alpha-Sn(110) surface, 4.7 Å film with H-terminated surfaces; r2SCAN; calculated direct gap E_g,dir 1.833 eV [measured: bulk Sn (α, Fd-3m): band gap = 0.0 eV (300 K)]
WZ InP; revPBE; calculated direct gap E_g,dir 0.598 eV [measured: InP (wurtzite, P63mc): band gap = 1.49 eV (nanostructure, 10 K, transient Rayleigh scattering)]
trigonal AgAlS2(11-20) surface [P3m1], film 15.7 angstroms in thickness; HSE06@PBE; calculated direct gap E_g,dir 2.602 eV [measured: bulk AgAlS2 (I-42d): band gap = 3.13 eV (single crystal, room-temperature gap)]
hexagonal MoSeTe [P6_3mc]; HSE06@PBE; calculated direct gap E_g,dir 1.774 eV
hexagonal NaSnP(11-20) surface [P6_3mc], film 3.9 angstroms in thickness; PBE; calculated direct gap E_g,dir 0.852 eV
InN, (11-20) surface slab, roughly 7 Å in thickness, outermost In sites occupied by Sc; PBE; calculated direct gap E_g,dir 1.487 eV
hexagonal SiGe(10-10) surface [P6_3mc], 13.6 Å film with H-terminated surfaces; r2SCAN+rVV10; calculated direct gap E_g,dir 0.807 eV
hexagonal BAs [P6_3/mmc], 2D form, layer number N = 1; rev-vdW-DF2; calculated direct gap E_g,dir 0.799 eV [measured: bulk BAs (zinc blende, F-43m): smallest direct gap = 4.12 eV (300 K, spectroscopic ellipsometry)]
orthorhombic ScGaO3(001) surface [Pnma], film 10.0 angstroms in thickness; PBEsol; calculated direct gap E_g,dir 2.874 eV
trigonal Mg3P2(11-20) surface [P-3m1], film 12.4 angstroms in thickness; LDA; calculated direct gap E_g,dir 0.853 eV [measured: bulk Mg3P2 (Ia-3): band gap = 1.6 eV (approximate value)]
zinc-blende AlAs [F-43m]; HSE06@PBE; calculated direct gap E_g,dir 2.795 eV [measured: smallest direct gap = 3.13 eV (Gamma-Gamma)]
trigonal TiO2 [P3_121]; PBEsol; calculated direct gap E_g,dir 3.516 eV [measured: TiO2 (anatase, I41/amd): smallest direct gap = 3.5 eV]
M'-YTaO4 [P2/c], (010) surface, 5.4 Å film; PBE; calculated direct gap E_g,dir 4.678 eV [measured: bulk YTaO4 (C2/c): band gap = 5.0 eV (transmittance)]
trigonal LiCuClBr [P3m1]; HSE06; calculated direct gap E_g,dir 3.200 eV
CsGaS2-mC16(001) surface, film 5.5 angstroms in thickness; PBEsol; calculated direct gap E_g,dir 3.076 eV
GaAs, (110) surface slab, roughly 10 Å in thickness, outermost As sites occupied by P; LDA; calculated direct gap E_g,dir 0.819 eV